Calculated properties

| crystal | space group | measured | functional | remark | computed least direct gap [eV] |
|---|---|---|---|---|---|
| Cs2IBr | Pmma | - | HSE06 hybrid DFT | - | 4.91 |
| monoclinic indium tantalate | - | - | HSE06 hybrid DFT | - | 5.50 |
| magnesium peroxide | Pa-3 | MgO2 (Pa-3): optical gap 4.41 eV (nanostructure, UV-Vis absorption) | HSE06 hybrid DFT | - | 6.48 |
| Pr₄O₄S₃ | Amm2 | - | HSE06 hybrid DFT | 4f levels left out | 3.32 |
| alpha-LiErO₂ | - | - | HSE06 hybrid DFT | 4f levels left out | 6.04 |
| EuBeAsF | R-3m | - | r2SCAN meta-GGA | - | 0.56 |
| strontium pyroniobate | Imma | Sr2Nb2O7 (layered perovskite, Cmc21): band gap 3.9 eV | r2SCAN meta-GGA | - | 3.21 |
| BaSbS₃ | P2₁/c | - | HSE06 hybrid DFT | - | 1.66 |
| SiB₃CP₃ | P3m1 | - | HSE06 hybrid DFT | - | 3.59 |
| HgFe₁₂O₁₃Cl₁₂ | P2₁/m | - | r²SCAN+U+rVV10 | - | 2.27 |
| ThI₂F₂ | R-3m | - | HSE06 hybrid DFT | - | 3.68 |
| cesium lithium molybdate | I-4 | CsLiMoO4 (F-43m): optical gap 4.2 eV (single crystal, optical absorption edge) | r2SCAN meta-GGA | - | 5.04 |